compound; symmetry; case; theory; remark; result; observed
cubic perovskite YAlO₃; Pm3̄m, No. 221; -; MACE-MPA-0 (machine-learned potential); -; "G_H 128.1 GPa; Hill-averaged Young's modulus 314.0 GPa; single-crystal elastic constant C11 346.3 GPa; single-crystal elastic constant C12 113.6 GPa; single-crystal elastic constant C44 136.5 GPa"; -
Ti5RhAl10; P4mm; -; PET-OMat-S (machine-learned potential); -; "G_H 68.54 GPa; Hill-averaged Young's modulus 170.8 GPa; single-crystal elastic constant C11 179.4 GPa; single-crystal elastic constant C12 75.32 GPa; single-crystal elastic constant C13 77.88 GPa; single-crystal elastic constant C33 188.5 GPa"; -
FeSi-type RuSi; P213; -; PET-OMAD-S (machine-learned potential); -; "G_H 90.73 GPa; Hill-averaged Young's modulus 236.9 GPa; single-crystal elastic constant C11 285.1 GPa; single-crystal elastic constant C12 162.4 GPa; single-crystal elastic constant C44 118.0 GPa; ν (Hill average) 0.306"; -
Lu2C2O7; C2/m; -; SevenNet-l3i5 (machine-learned potential); doubtful: the cell is unstable against strain in DFT; "G_H 56.13 GPa; Hill-averaged Young's modulus 153.1 GPa; ν (Hill average) 0.363; polycrystalline P-wave velocity 6.133 km s⁻¹; S-wave velocity of the polycrystalline material 2.840 km s⁻¹; Debye temperature from elastic constants 434.4 K"; -
ordered Ge₀.₅Sn₀.₅O₂; Cmmm, No. 65; -; PBE; -; "G_H 98.71 GPa; Hill-averaged Young's modulus 252.0 GPa; ν (Hill average) 0.277; polycrystalline P-wave velocity 7.104 km s⁻¹; S-wave velocity of the polycrystalline material 3.948 km s⁻¹"; -
Ga3AlN3P; P3m1; -; PET-MAD-S 1.6 (machine-learned potential); -; "G_H 73.06 GPa; Hill-averaged Young's modulus 187.3 GPa; single-crystal elastic constant C11 226.4 GPa; single-crystal elastic constant C12 91.90 GPa; single-crystal elastic constant C13 85.94 GPa; single-crystal elastic constant C33 317.7 GPa"; -
Hf₃Sb₂S₃; P6̄2m, No. 189; -; PET-OMAD-S (machine-learned potential); -; "G_H 43.29 GPa; Hill-averaged Young's modulus 112.6 GPa; single-crystal elastic constant C11 186.4 GPa; single-crystal elastic constant C12 90.31 GPa; single-crystal elastic constant C13 50.85 GPa; single-crystal elastic constant C33 124.0 GPa"; -
α-Ti; P6₃/mmc, No. 194; -; GFN1-xTB (tight binding); -; "G_H 56.03 GPa; Hill-averaged Young's modulus 150.1 GPa; single-crystal elastic constant C11 246.1 GPa; single-crystal elastic constant C12 121.7 GPa; single-crystal elastic constant C13 108.1 GPa; single-crystal elastic constant C33 232.4 GPa"; shear modulus = 43.8 GPa (293 K), Young's modulus = 120 GPa (hcp), C11 = 162.4 GPa (α, hexagonal close-packed, single crystal, 298 K, adiabatic), C12 = 90 GPa (α (hcp), single crystal, 298 K), C13 = 66 GPa (experimental value quoted from Landolt-Börnstein), C33 = 180.7 GPa (hcp, single crystal, 298 K)
Co₇NiSi₈; R3, No. 146; -; PET-OMat-S (machine-learned potential); -; "G_H 111.2 GPa; Hill-averaged Young's modulus 285.2 GPa; single-crystal elastic constant C11 373.1 GPa; single-crystal elastic constant C12 144.1 GPa; single-crystal elastic constant C13 140.2 GPa; single-crystal elastic constant C33 373.4 GPa"; -
In₂BPAs₂; I4̄m2, No. 119; -; PBE; doubtful; "G_H 32.84 GPa; Hill-averaged Young's modulus 84.72 GPa; single-crystal elastic constant C11 108.0 GPa; single-crystal elastic constant C12 36.42 GPa; single-crystal elastic constant C13 49.42 GPa; single-crystal elastic constant C33 122.6 GPa"; -
Os₂FeSn; Fm3̄m, No. 225; -; PET-OMat-S (machine-learned potential); -; "G_H 77.04 GPa; Hill-averaged Young's modulus 207.2 GPa; single-crystal elastic constant C11 302.0 GPa; single-crystal elastic constant C12 182.3 GPa; single-crystal elastic constant C44 91.20 GPa; ν (Hill average) 0.345"; -
zinc-blende GaAs; F-43m; -; PBE+D3(BJ); -; "G_H 41.89 GPa; Hill-averaged Young's modulus 104.2 GPa; single-crystal elastic constant C11 106.4 GPa; single-crystal elastic constant C12 48.72 GPa; single-crystal elastic constant C44 53.82 GPa"; shear modulus = 46.6 GPa, Young's modulus = 116 GPa, C11 = 118.8 GPa (single crystal, 300 K), C12 = 53.2 GPa (zincblende, single crystal, pure), C44 = 59.4 GPa (zinc blende, 300 K)
Ge; P4₃2₁2, No. 96; -; PBEsol; -; "G_H 47.08 GPa; Hill-averaged Young's modulus 112.0 GPa; energy with respect to the hexagonal diamond structure 85.10 meV atom⁻¹; ν (Hill average) 0.189; theoretical Vickers hardness (H_v, empirical model) 7.110 GPa"; "Ge (Fd-3m): shear modulus = 54.5 GPa (isotropic aggregate from single-crystal elastic constants), Young's modulus = 138 GPa, microindentation hardness = 800 kgf/mm² (single crystal); Ge (cubic, Fd-3m): Poisson's ratio = 0.278"
NbWO₄; Cmmm, No. 65; -; PET-OMAD-S (machine-learned potential); -; "G_H 116.0 GPa; Hill-averaged Young's modulus 303.4 GPa"; -
wurtzite CdTe; P6₃mc, No. 186; -; PBE; -; "G_H 12.92 GPa; Hill-averaged Young's modulus 34.49 GPa; single-crystal elastic constant C11 53.05 GPa; single-crystal elastic constant C12 28.18 GPa; single-crystal elastic constant C13 22.35 GPa"; CdTe (F-43m): shear modulus = 14 GPa (polycrystal, 298 K), Young's modulus = 36.5 GPa
In4PAsSb2; R3m; -; PET-OMat-S (machine-learned potential); -; "G_H 20.10 GPa; Hill-averaged Young's modulus 52.01 GPa; single-crystal elastic constant C11 72.19 GPa; single-crystal elastic constant C12 29.44 GPa; single-crystal elastic constant C13 23.42 GPa; single-crystal elastic constant C33 81.59 GPa"; -
Mg4Se3Te; P3m1; -; PET-MAD-S 1.6 (machine-learned potential); -; "G_H 15.92 GPa; Hill-averaged Young's modulus 42.64 GPa; single-crystal elastic constant C11 67.57 GPa; single-crystal elastic constant C12 34.92 GPa; single-crystal elastic constant C13 30.77 GPa; single-crystal elastic constant C33 69.64 GPa"; -
Co₂PtNi₂; R3m, No. 160; -; PET-OMat-S (machine-learned potential); -; "G_H 98.30 GPa; Hill-averaged Young's modulus 253.5 GPa; single-crystal elastic constant C11 373.4 GPa; single-crystal elastic constant C12 141.7 GPa; single-crystal elastic constant C13 103.8 GPa; single-crystal elastic constant C33 361.4 GPa"; -
K2ClBr; P4/mmm; on the lattice of Tl2ClBr; MACE-MPA-0 (machine-learned potential); -; "G_H 4.77 GPa; Hill-averaged Young's modulus 12.62 GPa; single-crystal elastic constant C11 37.44 GPa; single-crystal elastic constant C12 -1.52 GPa; single-crystal elastic constant C13 -0.86 GPa; single-crystal elastic constant C33 38.26 GPa"; -
rocksalt CsCl; -; -; PBEsol; -; "G_H 6.74 GPa; Hill-averaged Young's modulus 17.60 GPa; single-crystal elastic constant C11 35.13 GPa; single-crystal elastic constant C12 5.10 GPa; single-crystal elastic constant C44 3.68 GPa"; "CsCl (Pm-3m): shear modulus = 10.1 GPa; CsCl (cubic, Pm-3m): Young's modulus = 25 GPa (polycrystal, 293 K)"
Y₃Sc₂AlN₆; Cm, No. 8; -; MACE-MPA-0 (machine-learned potential); -; "G_H 86.45 GPa; Hill-averaged Young's modulus 222.4 GPa; ν (Hill average) 0.286; polycrystalline P-wave velocity 7.574 km s⁻¹; S-wave velocity of the polycrystalline material 4.143 km s⁻¹; Debye temperature from elastic constants 587.3 K"; -
MoZr₅N₆; P6̄m2, No. 187; -; PET-OMAD-S (machine-learned potential); -; "G_H 129.2 GPa; Hill-averaged Young's modulus 329.6 GPa; single-crystal elastic constant C11 421.8 GPa; single-crystal elastic constant C12 154.5 GPa; single-crystal elastic constant C13 158.5 GPa; single-crystal elastic constant C33 418.6 GPa"; -
TaSiC₂; P6₃mc, No. 186; -; PET-OMat-S (machine-learned potential); -; "G_H 82.14 GPa; Hill-averaged Young's modulus 215.4 GPa; single-crystal elastic constant C11 342.9 GPa; single-crystal elastic constant C12 122.8 GPa; single-crystal elastic constant C13 90.45 GPa; single-crystal elastic constant C33 419.9 GPa"; -
Mn₆SSe₄Te; P3m1, No. 156; -; PET-OMat-S (machine-learned potential); -; "G_H 11.75 GPa; Hill-averaged Young's modulus 32.37 GPa; single-crystal elastic constant C11 65.40 GPa; single-crystal elastic constant C12 32.32 GPa; single-crystal elastic constant C13 31.39 GPa; single-crystal elastic constant C33 74.75 GPa"; -
Ge2Si3O10; C2; -; rigid-ion Morse (force field); -; "G_H 25.80 GPa; Hill-averaged Young's modulus 68.30 GPa; ν (Hill average) 0.324; polycrystalline P-wave velocity 7.389 km s⁻¹; S-wave velocity of the polycrystalline material 3.775 km s⁻¹; Debye temperature from elastic constants 437.7 K"; -
ordered MnP₀.₅As₀.₅; P6̄m2, No. 187; -; SevenNet-l3i5 (machine-learned potential); -; "G_H 48.45 GPa; Hill-averaged Young's modulus 125.8 GPa; single-crystal elastic constant C11 147.8 GPa; single-crystal elastic constant C12 86.04 GPa; single-crystal elastic constant C13 81.81 GPa; single-crystal elastic constant C33 140.6 GPa"; -
In2BSb3; I-4m2; -; PET-OMAD-S (machine-learned potential); -; "G_H 22.46 GPa; Hill-averaged Young's modulus 59.29 GPa; single-crystal elastic constant C11 84.11 GPa; single-crystal elastic constant C12 32.07 GPa; single-crystal elastic constant C13 43.75 GPa; single-crystal elastic constant C33 89.08 GPa"; -
NiAgSn₈; C222, No. 21; -; SevenNet-l3i5 (machine-learned potential); -; "G_H 6.55 GPa; Hill-averaged Young's modulus 18.69 GPa; ν (Hill average) 0.426; polycrystalline P-wave velocity 2.632 km s⁻¹; S-wave velocity of the polycrystalline material 0.942 km s⁻¹; Debye temperature from elastic constants 108.8 K"; -
GaN; P6₃/mmc, No. 194; -; GFN1-xTB (tight binding); -; "G_H 37.45 GPa; Hill-averaged Young's modulus 98.64 GPa; relative energy vs. the wurtzite polymorph 201.6 meV atom⁻¹; ν (Hill average) 0.317; polycrystalline P-wave velocity 5.068 km s⁻¹; S-wave velocity of the polycrystalline material 2.624 km s⁻¹"; GaN (P63mc): shear modulus = 120 GPa (isotropic average), Young's modulus = 290 GPa, Poisson's ratio = 0.255 (isotropic average of measured elastic constants), longitudinal speed of sound = 7.8 km/s (from the single-crystal elastic constants), transverse speed of sound = 4.44 km/s (from the single-crystal elastic constants)
BaMg₂Bi₂; P3̄m1, No. 164; lattice parameters set to BaMg₂Sb₂ values; PBE; -; "G_H 22.87 GPa; Hill-averaged Young's modulus 57.77 GPa; single-crystal elastic constant C11 72.23 GPa; single-crystal elastic constant C12 26.23 GPa; single-crystal elastic constant C13 25.64 GPa"; -
GaIn2AsSb2; P3m1; -; MACE-MPA-0 (machine-learned potential); -; "G_H 20.70 GPa; Hill-averaged Young's modulus 54.01 GPa; single-crystal elastic constant C11 79.57 GPa; single-crystal elastic constant C12 32.08 GPa; single-crystal elastic constant C13 26.49 GPa; single-crystal elastic constant C33 85.76 GPa"; -
MnFeAlAs; P2₁, No. 4; -; PET-OMat-S (machine-learned potential); -; "G_H 68.94 GPa; Hill-averaged Young's modulus 172.8 GPa"; -